{"compound": "orthorhombic PtGeTe", "space_group": "Pca2₁", "method": "LDA", "remark": "doubtful: the gap is so narrow that the bands may be crossed or inverted", "calculated bandgap energy [eV]": 0.02}
{"compound": "Li2CrBr4", "space_group": "C2/m", "system": "+1.6% biaxial strain in the (010) plane", "method": "HSE06", "calculated bandgap energy [eV]": 3.03}
{"compound": "rhombohedral Ca₃FeRuO₈", "space_group": "R3m", "method": "PBEsol+DMFT", "calculated bandgap energy [eV]": 0.00}
{"compound": "monoclinic V₃W₂", "space_group": "C2/m", "method": "r2SCAN", "calculated bandgap energy [eV]": 0.00}
{"compound": "monoclinic BaCuBiS₃", "space_group": "P2₁/m", "method": "HSE06", "calculated bandgap energy [eV]": 1.90}
{"compound": "YScTe4", "space_group": "C2/c", "method": "mBEEF", "calculated bandgap energy [eV]": 0.00}
{"compound": "beta-tungsten diphosphide", "measured": "band gap 0 eV (a metal, no gap)", "method": "vdW-DF-cx", "calculated bandgap energy [eV]": 0.00}
{"compound": "monoclinic CBr₃F₃Ge", "space_group": "C2/m", "method": "SOGGA11", "calculated bandgap energy [eV]": 3.80}
{"compound": "rhombohedral ordered In₀.₇₅Ga₀.₂₅N", "space_group": "R3̄m", "system": "pressure: 7.5 GPa", "method": "HSE06", "calculated bandgap energy [eV]": 1.76}
{"compound": "tetragonal Mn₃GeTe₄", "space_group": "I4̄2m", "system": "in the Cu₃GeTe₄ lattice", "method": "HSE06", "calculated bandgap energy [eV]": 0.00}
{"compound": "baddeleyite titania", "measured": "TiO2 (TiO2(B)): band gap 3.0 eV (n-type)", "method": "MGGAC", "calculated bandgap energy [eV]": 3.01}
{"compound": "triclinic PdS₂Br₆", "space_group": "P1̄", "system": "pressure: 4 GPa", "method": "LDA", "calculated bandgap energy [eV]": 0.59}
{"compound": "orthorhombic ordered Hg₀.₅Cd₀.₅Se₀.₅Te₀.₅", "space_group": "Fmm2", "method": "PBE0-1/3", "calculated bandgap energy [eV]": 1.54}
{"compound": "HgCoC4N4Se4", "space_group": "I-4", "system": "-1.6% biaxial strain in the (001) plane", "method": "HISS", "remark": "doubtful: the k-points may have missed a band edge, or a crossing of bands", "calculated bandgap energy [eV]": 3.83}
{"compound": "monoclinic Si₅S₆", "space_group": "C2/m", "system": "+0.8% [100] uniaxial strain", "method": "HSE06", "calculated bandgap energy [eV]": 0.00}
{"compound": "trigonal Pr₂O₂Se (praseodymium oxyselenide)", "space_group": "P3̄m1", "system": "in the Pr₂O₂S lattice", "method": "MS-B86bl", "remark": "doubtful: the cell isn't fully relaxed", "calculated bandgap energy [eV]": 0.00}